{"formula": "zinc-blende indium antimonide", "sg": "F4̄3m", "xc": "r2SCAN+rVV10, Reuss's bound at 300 K", "bulk modulus K [GPa]": 45, "observed": "bulk modulus 46 GPa (zincblende)"}
{"formula": "β-magnesium molybdate", "sg": "C2/m", "xc": "HSE06+D3", "remark": "D3 may have made this false", "calculated energy gap [eV]": 5.37, "observed": "optical gap 4.97 eV (the energy at which the edge's Urbach tails converge, from 100 to 500 K, by optical absorption, on a single crystal)"}
{"formula": "eitelite Na₂Mg(CO₃)₂", "xc": "optB86b-vdW", "a-axis lattice constant [Å]": 4.954, "unit cell dimension c [Å]": 16.299, "observed": "a = 4.939, c = 16.382 Å (single crystal, synchrotron single-crystal XRD)"}
{"formula": "orthorhombic LaGaO3", "sg": "Pnma", "case": "on the r2SCAN+D4 structure", "xc": "r²SCAN", "remark": "of the electrons alone, at long wavelengths", "real part of the refractive index": 2.15, "birefringence Δn": 0.0364}
{"formula": "fcc yttrium dihydride", "xc": "BEEF-vdW", "volume [Å³/atom]": 11.8, "observed": "volume 11.71 Å³/atom (diffraction)"}
{"formula": "orthorhombic potassium titanyl arsenate (KTiO(AsO₄))", "sg": "Pna2₁", "xc": "GGA-PBEsol", "high-frequency relative permittivity": 3.81}
{"formula": "zinc-blende beryllium selenide", "sg": "F4̄3m", "xc": "BLYP", "calculated minimum direct band gap [eV]": 4.12, "observed": "smallest direct gap 5.5 eV (zincblende, direct gap at zone centre)"}
{"formula": "spinel cadmium indate", "sg": "Fd3̄m", "xc": "PBE0", "calculated energy gap [eV]": 3.23}
{"formula": "orthorhombic perovskite samarium orthoferrite", "xc": "DFT-LDA", "remark": "4f moments left out", "local spin moment on Fe [μ_B]": 1.97, "observed": "ordered moment 3.692 μB (single crystal, for Fe, single-crystal neutron diffraction at 300 K)"}
{"formula": "hexagonal Fe₂BP₃O₁₂", "sg": "P6₃/m", "xc": "optB86b-vdW", "volume [Å³/atom]": 11.5, "observed": "volume 11.49 Å³/atom (293 K, diffraction)"}
{"formula": "vacancy-ordered double perovskite cesium tellurium iodide", "case": "geometry optimized at the r²SCAN+rVV10 level", "xc": "HSE", "calculated energy gap [eV]": 1.77, "observed": "optical gap 1.59 eV (approximate, UV-visible diffuse reflectance)"}
{"formula": "CeRu4P12", "sg": "Im-3", "xc": "BEEF-vdW", "a-axis lattice constant [Å]": 8.097, "observed": "a = 8.038 Å (filled skutterudite)"}
{"formula": "MoSi2-type OsAl₂", "xc": "DFT-LDA", "heat of formation [eV atom⁻¹]": -0.56}
{"formula": "infinite-layer LaNiO₂", "xc": "rVV10", "volume [Å³/atom]": 13.6}
{"formula": "GdFeO3", "sg": "Pnma", "xc": "GGA-PBE", "high-frequency relative permittivity": 11.5}
{"formula": "tetragonal yttrium nickel borocarbide (YNi₂B₂C)", "sg": "I4/mmm", "xc": "revPBE", "heat of formation [eV atom⁻¹]": -0.50}